Compound; Symmetry; System; expt.; Theory; Result
NiCoO2; R-3m; -; -; r2SCAN+U; "shear modulus 93 GPa; modulus of elasticity in tension 242 GPa"
rock-salt germanium monosulfide; #225; -; GeS (Pnma): volume 20.54 Å³/atom (diffraction); r2SCAN+D4; volume 19 Å³/atom
ordered Ba4Sr0.5Ca0.5TiNb2O12; #166; -; -; r2SCAN; total magnetic moment per atom 0.0 μ_B/atom
SnGeSi2; I-42d; -; -; r2SCAN; r2SCAN high-frequency relative permittivity 14.19
MoBS3; #164; -; -; r2SCAN; r2SCAN high-frequency relative permittivity 9.59
(310) intermetallic ScFe3Co4 surface; #229; -; -; r2SCAN; surface energy γ 2.5 J/m²
Pd2AuCd; P4/mmm; -; -; r2SCAN; "shear modulus 41 GPa; modulus of elasticity in tension 112 GPa"
ordered Li2HfW0.125Mo0.875O6; #146; -; -; r2SCAN+U; bulk elastic modulus 119 GPa
Au3TaTe4; P-43m; temperature: 300; -; derived from AMSET without the carriers' screening of phonons (r2SCAN's bands fitted to HSE06's, with spin-orbit coupling), and from the phonons' Boltzmann equation (r2SCAN+rVV10); n-type zT_max at 900 K with κ_lat extrapolated from 300 K 2.05
tungsten rhenium carbide (W2ReC3); #190; (10-10) surface plane; -; PBEsol; surface energy γ 3.9 J/m²
ScAlF6; R-3; temperature: 300; -; Boltzmann equation in r2SCAN; "average κL (r2SCAN, 300 K) 5.6 W m⁻¹ K⁻¹; lowest directional κL at room temperature (r2SCAN, phonon BTE) 5.08 W m⁻¹ K⁻¹; κph anisotropy ratio (max/min, 300 K, r2SCAN-BTE) 1.32; average relative linewidth ⟨Γ/ω⟩ at room temperature from the r2SCAN phonon Boltzmann equation 2.19 %; relative coherence contribution to the lattice thermal conductivity at room temperature (BTE, r2SCAN) 7.58 %"
Y2S3; R-3c; -; Y2S3 (P21/m): volume 23.57 Å³/atom (293 K, diffraction); r2SCAN+rVV10; volume 25 Å³/atom
Na2SrCaHg2Bi2; I-42d; -; -; r2SCAN+rVV10; bulk elastic modulus 32 GPa
magnesium niobium boride (Mg2NbB6); #191; -; -; linear response in r2SCAN; λe-ph 0.46
YMnFeO5; Pbam; -; -; r2SCAN+U; "shear modulus 87 GPa; modulus of elasticity in tension 226 GPa"
KGaAl2SnP4; #186; -; -; r2SCAN+rVV10; volume 23 Å³/atom